According to CAM-B3LYP, a neutral Ga vacancy in Cu2GaAlO4 [Pmma] (32-atom cell) has a calculated widest gap near the Fermi level of 1.729 eV, a calculated gap between filled and empty levels of 0.000 eV, a net spin moment of the cell of 3 μB and a largest spin moment on one atom of 0.303 μB. Experimentally, undoped CuAl0.5Ga0.5O2 (alloy, R-3m) has a band gap of 2.84 eV (optical absorption).

At the AM05 level, a neutral In-on-Tl antisite in K2TlInO4 [P2/m] (32-atom cell, from the pure elements) (remark: doubtful: it includes the strain energy of another functional's geometry) shows a defect formation energy of -2.2 eV.

At the r²SCAN+SOC level, TaPdZn2 [P4/mmm] shows a density of states within about 0.2 eV of the Fermi level of 0.398 states/eV per atom and a mean Fermi velocity of 5.730 10⁵ m/s.

At the BEEF-vdW level, tantalum at the titanium position (site 1 of 2) in orthorhombic RhTi3 [Cmcm] (1 in every 24 substituted) (remark: doubtful: it includes the strain energy of another functional's geometry) shows a substitution energy of 0.2 eV.

At the PBEsol level, germanium at the arsenic position in Th3P4-type As4Th3 (1 in every 16 substituted) shows a reflectance at 589 nm of 50.42 %, a refractive index at 589 nm of 4.598, an extinction coefficient at 589 nm of 2.399, a refractive index at 193 nm of 1.541 and an extinction coefficient at 193 nm of 2.695.

At the r²SCAN+rVV10 level, Pb substituting for In (site 4 of 8) in In4TeSe2S [Pm] (1 in 16) (remark: doubtful: the moment doesn't fit the electron count, so bands are partly filled on this k-mesh) shows a calculated gap between filled and empty levels of 0.000 eV.

At the PBEsol level, rhombohedral AuMn2N(11-20) [R-3m] (4.3 Å thick) (remark: doubtful) shows a work function of 4.4 eV.

According to r²SCAN, S substituting for As in Sr3AsSb [Pmmn] (1 in 6) has a net spin moment of the cell of 0.999 μB and a largest spin moment on one atom of 0.042 μB.

According to r²SCAN, trigonal O6Ti2W(10-10) [P-31m] (8.6 Å thick) has a net moment of 0.2 μB/atom.

At the r²SCAN level, zinc at the gallium position (site 1 of 6) in rhombohedral Ga6InP7 [R3m] (1 in every 18 substituted) shows a lattice constant a of 3.895 Å, a lattice constant c of 66.99 Å, a mean distance from the doped site to its 4 nearest neighbours of 2.357 Å and a change in volume per atom of -0.225 %.

At the HSE06 level, rhombohedral scandium(III) telluride(10-10) [R-3] (8.1 Å thick) shows an electron affinity of 4.4 eV.

According to r²SCAN, VMoAs4 [Cm] has a shortest distance between two atoms of 2.456 Å.